Computed values

Calculations on HfNiGe [F-43m] with GGA-PBEsol yield a ρ_calc of 10.64 g/cm3, an average nearest-neighbor distance of 2.504 Å, a cell parameter a of 5.783 Å and an average distance from the Ge site to its 4 nearest neighbors of 2.504 Å.

Calculations on CsRbH2 [P4/mmm] with GGA-PBEsol yield a ρ_calc of 3.192 g/cm3, an average nearest-neighbor distance of 3.058 Å, a Cs–neighbour distance averaged over the 6 closest atoms of 3.060 Å and a Rb–neighbour distance averaged over the 6 closest atoms of 3.060 Å.

With r²SCAN, we obtain for CaAl6 [Pm-3m] a ρ_calc of 1.469 g/cm3, an average nearest-neighbor distance of 2.731 Å, a cell parameter a of 6.112 Å and an average distance from the Al site to its 5 nearest neighbors of 2.566 Å.

Calculations on half-Heusler VCoSn [F-43m] with GGA-PBEsol yield a ρ_calc of 8.068 g/cm3, an average nearest-neighbor distance of 2.481 Å, a cell parameter a of 5.731 Å and an average distance from the V site to its 4 nearest neighbors of 2.481 Å.

Calculations on Cd2TeS [P-4m2] with GGA-PBEsol yield a ρ_calc of 5.459 g/cm3, an average nearest-neighbor distance of 2.620 Å, a Te–neighbour distance averaged over the 4 closest atoms of 2.777 Å and a S–neighbour distance averaged over the 4 closest atoms of 2.567 Å.

With r²SCAN, we obtain for Rb2PtSi2 [P-3m1] a ρ_calc of 3.440 g/cm3, an average nearest-neighbor distance of 2.712 Å, a cell parameter a of 5.968 Å, a lattice constant c of 6.607 Å and an average Si-site bond length (first coordination sphere) of 2.103 Å.

With GGA-PBEsol, we obtain for B2 ruthenium monoaluminide [Pm-3m] (uniaxially strained by -1.6% along [110]) a ρ_calc of 8.127 g/cm3, an average nearest-neighbor distance of 2.556 Å, a minimum first-shell distance around Al of 2.556 Å, a longest Al bond length in the first coordination shell of 2.587 Å and a mean transverse normal strain of 0.442 %. In the lab, unstrained RuAl (CsCl type (B2), Pm-3m) shows a density of 7.87 g/cm³ (theoretical density).

Calculations on NiRuAl [P3m1] with GGA-PBEsol yield a ρ_calc of 8.202 g/cm3, an average nearest-neighbor distance of 2.503 Å, a cell parameter a of 2.687 Å, a lattice constant c of 6.048 Å and an average distance from the Ru site to its 12 nearest neighbors of 2.635 Å.

With GGA-PBEsol, we obtain for SrAl4 [I4/mmm] a ρ_calc of 2.990 g/cm3, an average nearest-neighbor distance of 2.777 Å, a cell parameter a of 4.403 Å, a lattice constant c of 11.20 Å and an average Al-site bond length (first coordination sphere) of 2.659 Å. In experiments on SrAl4 (I4/mmm), the density is 2.948 g/cm³ (X-ray density) and a = 4.46 Å (BaAl4 type (D1_3), X-ray diffraction).

Calculations on LaNi2Si2 [I4/mmm] with GGA-PBEsol yield a ρ_calc of 6.535 g/cm3, an average nearest-neighbor distance of 2.488 Å, a cell parameter a of 4.077 Å, a lattice constant c of 9.554 Å and an average distance from the Si site to its 5 nearest neighbors of 2.368 Å. Experiment gives it a = 4.112, c = 9.712 Å (polycrystal, Guinier powder X-ray diffraction).

With GGA-PBEsol, we obtain for Hg3PbF8 [Pm-3m] a ρ_calc of 8.966 g/cm3, an average nearest-neighbor distance of 2.426 Å, a cell parameter a of 5.625 Å, a Pb–neighbour distance averaged over the 8 closest atoms of 2.481 Å and a Hg–neighbour distance averaged over the 8 closest atoms of 2.421 Å.

Calculations on Hf4C3N [Pm-3m] with GGA-PBEsol yield a ρ_calc of 13.19 g/cm3, an average nearest-neighbor distance of 2.291 Å, a cell parameter a of 4.582 Å, a C–neighbour distance averaged over the 6 closest atoms of 2.291 Å and a N–neighbour distance averaged over the 6 closest atoms of 2.291 Å.

Calculations on AlGaP2 [P-4m2] with GGA-PBEsol yield a ρ_calc of 3.245 g/cm3, an average nearest-neighbor distance of 2.362 Å, a cell parameter a of 3.860 Å, a lattice constant c of 5.451 Å and an average distance from the Al site to its 4 nearest neighbors of 2.364 Å.

With GGA-PBEsol, we obtain for MgCdSe2 [R-3m] a ρ_calc of 5.718 g/cm3, an average nearest-neighbor distance of 2.760 Å, a cell parameter a of 3.929 Å, a lattice constant c of 19.20 Å and an average distance from the Cd site to its 6 nearest neighbors of 2.809 Å.

With GGA-PBEsol, we obtain for V3NbN4 [Pm-3m] a ρ_calc of 6.908 g/cm3, an average nearest-neighbor distance of 2.085 Å, a cell parameter a of 4.170 Å and an average distance from the V site to its 6 nearest neighbors of 2.085 Å.

Calculations on BaLi3 [Fm-3m] with GGA-PBEsol yield a ρ_calc of 2.005 g/cm3, an average nearest-neighbor distance of 3.491 Å, a cell parameter a of 8.061 Å, a Ba–neighbour distance averaged over the 8 closest atoms of 3.491 Å and a Li–neighbour distance averaged over the 8 closest atoms of 3.491 Å.

With GGA-PBEsol, we obtain for MoZrTiN3 [I4mm] a ρ_calc of 7.375 g/cm3, an average nearest-neighbor distance of 2.107 Å, a cell parameter a of 3.088 Å, a lattice constant c of 13.09 Å and an average distance from the Mo site to its 6 nearest neighbors of 2.195 Å.

With GGA-PBEsol, we obtain for Sc4Sb3P [Pm-3m] a ρ_calc of 5.216 g/cm3, an average nearest-neighbor distance of 2.841 Å, a cell parameter a of 5.682 Å, a Sb–neighbour distance averaged over the 6 closest atoms of 2.841 Å and a P–neighbour distance averaged over the 6 closest atoms of 2.841 Å.

With GGA-PBEsol, we obtain for Sr2MoWO8 [I-4] a ρ_calc of 5.583 g/cm3, an average nearest-neighbor distance of 1.916 Å, a cell parameter a of 5.405 Å, a lattice constant c of 11.87 Å, a Mo–neighbour distance averaged over the 4 closest atoms of 1.778 Å and a W–neighbour distance averaged over the 4 closest atoms of 1.797 Å.

With GGA-PBEsol, we obtain for caesium calcium hydride (CsCaH3) [Pm-3m] a ρ_calc of 3.128 g/cm3, an average nearest-neighbor distance of 2.457 Å, a cell parameter a of 4.537 Å and an average distance from the H site to its 2 nearest neighbors of 2.269 Å. Experiment gives it a = 4.617 Å (cubic perovskite, 298 K, XRD).

Calculations on zinc-blende gallium(III) nitride [F-43m] with GGA-PBEsol yield a ρ_calc of 6.116 g/cm3, an average nearest-neighbor distance of 1.947 Å, a cell parameter a of 4.497 Å and an average distance from the N site to its 4 nearest neighbors of 1.947 Å. Measurements on GaN (F-43m) find a density of 6.08 g/cm³ (zincblende) and a = 4.52 Å (3C, 298 K).

Calculations on fluorite-type stannic oxide [Fm-3m] with GGA-PBEsol yield a ρ_calc of 7.593 g/cm3, an average nearest-neighbor distance of 2.204 Å, a cell parameter a of 5.090 Å and a shortest Sn nearest-neighbor distance of 2.204 Å. In experiments on SnO2 (cassiterite, P42/mnm), the density is 6.992 g/cm³ (X-ray density).

With GGA-PBEsol, we obtain for Ba3SrF8 [Pm-3m] a ρ_calc of 4.905 g/cm3, an average nearest-neighbor distance of 2.568 Å, a cell parameter a of 6.042 Å, a Sr–neighbour distance averaged over the 8 closest atoms of 2.544 Å and a Ba–neighbour distance averaged over the 8 closest atoms of 2.641 Å.

With GGA-PBEsol, we obtain for InCuS2 [P3m1] a ρ_calc of 5.329 g/cm3, an average nearest-neighbor distance of 2.327 Å, a cell parameter a of 3.751 Å, a lattice constant c of 6.202 Å and an average distance from the In site to its 6 nearest neighbors of 2.654 Å. Experiment gives InCuS2 (chalcopyrite, I-42d) a density of 4.75 g/cm³.